Computed values

Na<sub>2</sub>AgAuTe<sub>2</sub>(11-20) [P-6m2] (9.3 Å thick) was studied in r2SCAN, where its ionization energy equals 5.45 eV. Within HSE06, K<sub>2</sub>MnCl<sub>4</sub>Br<sub>2</sub> [I4/mmm] is found to have a formation energy of -1.43 eV/atom. A phosphorus substitutional on copper in 3R-LaCuO<sub>2</sub> (1 of 8 replaced) was studied in mBEEF (remark: doubtful: it includes the strain energy of another functional's geometry), where its substitution energy equals -0.32 eV. Within r2SCAN, Si substituting for In in CuAu-ordered CuInS2 [P-4m2] (1 in 8) is found to have a substitution energy of 1.63 eV. Within r2SCAN, an iron substitutional on aluminum (11-fold site) in δ-Al<sub>3</sub>Ni<sub>2</sub> (1 of 18 replaced) is found to have a substitution energy of 1.74 eV. Within BEEF-vdW, BaRhBiO<sub>6</sub> [P312] is found to have a largest spin moment on one atom of 1.008 μB. Within rev-vdW-DF2, CrRu<sub>2</sub>(100) [Pnma] (7.7 Å thick) (remark: doubtful: it includes the strain energy of another functional's geometry) is found to have a surface energy of 3.33 J/m2. Sr3Al2Si2 [Immm] was studied in PBEsol, where its density of states within about 0.4 eV of the Fermi level equals 0.361 states/eV per atom. SrScCuSeTe<sub>2</sub> [Cmcm] was studied in HSE06, where its volume equals 26.0 Å³/atom. A neutral I-on-Ca antisite in CaCdI4 [C2/m] (36-atom cell, from the pure elements) was studied in LDA (remark: doubtful: it includes the strain energy of another functional's geometry), where its formation energy equals 6.10 eV. A sheet of Sb2SSe2 [R3m] (2 layers) was studied in PBEsol+D3 (remark: doubtful), where its electron affinity equals 5.83 eV. Within LC-ωPBE, Zn<sub>4</sub>SeTe<sub>3</sub> [P3m1] is found to have a computed widest gap near the Fermi level of 6.051 eV and a computed gap between filled and empty levels of 6.051 eV. Within PBEsol+DMFT, Ti<sub>3</sub>MnFe<sub>2</sub> [P4/mmm] is found to have a largest lasting moment of a d shell in the paramagnet of 0.514 μB and a largest instantaneous moment of a d shell of 1.962 μB. Within mBJ, Sr-åkermanite (distrontium magnesium disilicate) (remark: doubtful) is found to have a hole mass (harmonic mean over directions) of 4.375 m_e. A (100)-oriented film of SrB<sub>2</sub>C<sub>2</sub> (film thickness ca. 8 Å, Miller indices {110} in the underlying tetragonal lattice, Ga substitution at the outermost B positions) was studied in MGGAC, where its work function equals 4.38 eV. Within HSE06, Hg<sub>2</sub>Zn<sub>3</sub>S<sub>5</sub>(100) [Imm2] (3.9 Å thick) is found to have a surface energy of 0.25 J/m2. Within HISS+SOC, PbVO<sub>3</sub>Cl(001) [Pnma] (7.1 Å thick) is found to have a computed smallest direct gap of 4.023 eV. When bulk PbVO3Cl (Pnma) is measured, the band gap is 2.25 eV (powder, diffuse reflectance). Within PBEsol+DMFT, CrPt<sub>6</sub>Au [P4/mmm] is found to have a largest lasting moment of a d shell in the paramagnet of 3.335 μB and a largest instantaneous moment of a d shell of 3.618 μB. NbNiAs(100) [Pnma] (9.4 Å thick) was studied in TM, where its work function equals 4.88 eV. Within WC, AgAu<sub>3</sub>Sn [Cm] is found to have a density of states within about 0.4 eV of the Fermi level of 0.285 states/eV per atom. EuPdGe<sub>3</sub>(100) [I4mm] (4.4 Å thick) was studied in HISS, where its net magnetic moment equals 1.49 μB/atom. Ba<sub>6</sub>Sr<sub>8</sub>Ni(0001) [R-3] (13.9 Å thick) was studied in MACE-MPA-0 (machine-learned potential), where its surface energy equals 0.24 J/m2. Within PBEsol, Ra<sub>2</sub>Sn(111) [Fm-3m] (4.9 Å thick) is found to have a work function of 2.22 eV. Within optB86b-vdW, a neutral Al vacancy (next to 6 Al, 6 Cu and 2 Ni) in NiCu5Al6 [Cmmm] (36-atom cell, from the pure elements) (remark: doubtful: it includes the strain energy of another functional's geometry) is found to have a formation energy of 0.62 eV.